Y₂Ni₄GeAs₃ [#115] by DFT (PBEsol) -> lattice constant a 4.027 Å, lattice constant c 9.530 Å
WCo [P63/mmc] by r2SCAN meta-GGA -> lattice constant a 4.797 Å, lattice constant c 7.740 Å, density 15.68 g/cm³, mean distance to the nearest neighbour 2.444 Å, shortest distance between two atoms 2.285 Å
Ag₃CuAl₂, (110)-oriented slab, ~9 Å thick, indexed on the ordered crystal's axes by DFT (PBEsol) -> lattice constant a 4.244 Å, lattice constant b 10.14 Å, mean distance to the nearest neighbour 2.614 Å, height between the outermost atoms 6.646 Å
hafnium triselenide [#11], lead atom occupying a selenium lattice site (site 2 of 3), site fraction 1/24 by r²SCAN+rVV10 -> lattice constant a 5.308 Å, lattice constant b 3.717 Å, lattice constant c 9.806 Å, mean distance from the doped site to its nearest neighbour 2.793 Å, change in volume per atom 0.804 %
Fe₆Ga₂N [#123], sulfur atom occupying a nitrogen lattice site, site fraction 1/4 by r2SCAN meta-GGA -> lattice constant a 3.862 Å, lattice constant c 7.307 Å, mean distance from the doped site to its 6 nearest neighbours 2.111 Å, change in volume per atom 3.743 %
Li₃SrNb₄O₁₂ [#204] by r2SCAN meta-GGA -> lattice constant a 7.648 Å
W3MoSe5Te3 [P1], Sb substituting for Te (next to 3 W), 1 in 12 by r²SCAN+rVV10 -> lattice constant a 3.389 Å, lattice constant b 5.860 Å, lattice constant c 14.04 Å, mean distance from the doped site to its 3 nearest neighbours 2.753 Å, change in volume per atom -0.428 %
TiNbCo₄Ag₂ [#115], tantalum atom occupying a niobium lattice site, site fraction 1/4 by r2SCAN meta-GGA (remark: doubtful) -> lattice constant a 3.704 Å, lattice constant c 7.834 Å, mean distance from the doped site to its 12 nearest neighbours 2.683 Å, change in volume per atom -0.259 %
NbMoPt₄ [#47] by r2SCAN meta-GGA -> lattice constant a 2.783 Å, lattice constant b 3.968 Å, lattice constant c 8.414 Å, density 17.32 g/cm³, mean distance to the nearest neighbour 2.760 Å, shortest distance between two atoms 2.715 Å
ZrSn₃Se₈ [#2] by r²SCAN+rVV10 -> lattice constant a 3.811 Å, lattice constant b 6.649 Å, lattice constant c 12.96 Å
Mg2CdZn2Te5 [I-4m2], Ag substituting for Mg, 1 in 10 by r2SCAN meta-GGA -> lattice constant a 4.456 Å, lattice constant c 32.05 Å, mean distance from the doped site to its 4 nearest neighbours 2.782 Å, change in volume per atom -0.282 %
Sc₅Rh₂Au [#69] by r2SCAN meta-GGA -> lattice constant a 10.01 Å, lattice constant b 10.01 Å, lattice constant c 12.67 Å
UFe2B6 [Immm], C substituting for B (3-fold site), 1 in 18 by DFT (PBEsol) -> lattice constant a 3.109 Å, lattice constant b 6.005 Å, lattice constant c 8.111 Å, mean distance from the doped site to its 3 nearest neighbours 1.658 Å, change in volume per atom -0.477 %
BaCuBi [#109] by r2SCAN meta-GGA -> lattice constant a 4.766 Å, lattice constant c 16.25 Å, density 7.375 g/cm³, mean distance to the nearest neighbour 3.009 Å, shortest distance between two atoms 2.725 Å
Sn3Se4 [R-3m] by r²SCAN+rVV10 -> lattice constant a 4.040 Å, lattice constant c 39.30 Å
La₂NiAl₄Ge₂ [#139] by r2SCAN meta-GGA -> lattice constant a 4.264 Å, lattice constant c 19.97 Å
HfTi3C2 [P63/mmc] by r2SCAN meta-GGA -> lattice constant a 3.073 Å, lattice constant c 20.02 Å
rubidium hexabromotellurate(IV) [#87] by r2SCAN meta-GGA -> lattice constant a 7.601 Å, lattice constant c 11.12 Å
TiSi4TaC6 [P3m1], Ge substituting for Si (site 1 of 4), 1 in 16 by r2SCAN meta-GGA -> lattice constant a 3.167 Å, lattice constant c 15.90 Å, mean distance from the doped site to its 4 nearest neighbours 1.987 Å, change in volume per atom 0.599 %
Sr₂CdAs₂ [#36] by HSE06 hybrid DFT -> lattice constant a 4.463 Å, lattice constant b 16.95 Å, lattice constant c 7.685 Å, density 4.998 g/cm³, mean distance to the nearest neighbour 2.884 Å, shortest distance between two atoms 2.699 Å [lab value: a = 4.446, b = 16.904, c = 7.588 Å (150 K, diffraction, on the paper's own axes)]
Pt₅In [#12] by r2SCAN meta-GGA -> lattice constant a 4.886 Å, lattice constant b 8.537 Å, lattice constant c 4.854 Å, density 18.96 g/cm³, mean distance to the nearest neighbour 2.805 Å, β of the conventional cell 109.4 °
Sc4GeN3 [P63/mmc], Sn substituting for Ge, 16.7% Sn by r2SCAN meta-GGA -> lattice constant a 3.216 Å, lattice constant c 24.03 Å, mean distance from the doped site to its 12 nearest neighbours 3.086 Å, change in volume per atom 0.921 %
B2 NiMn, tungsten atom occupying a manganese lattice site, 3.7% W-doped by r2SCAN meta-GGA -> lattice constant a 2.922 Å, mean distance from the doped site to its 8 nearest neighbours 2.520 Å, change in volume per atom 0.310 %
Nb₈Fe [#69] by DFT (PBEsol) -> lattice constant a 4.529 Å, lattice constant b 9.690 Å, lattice constant c 13.65 Å, density 8.863 g/cm³, mean distance to the nearest neighbour 2.725 Å, shortest distance between two atoms 2.722 Å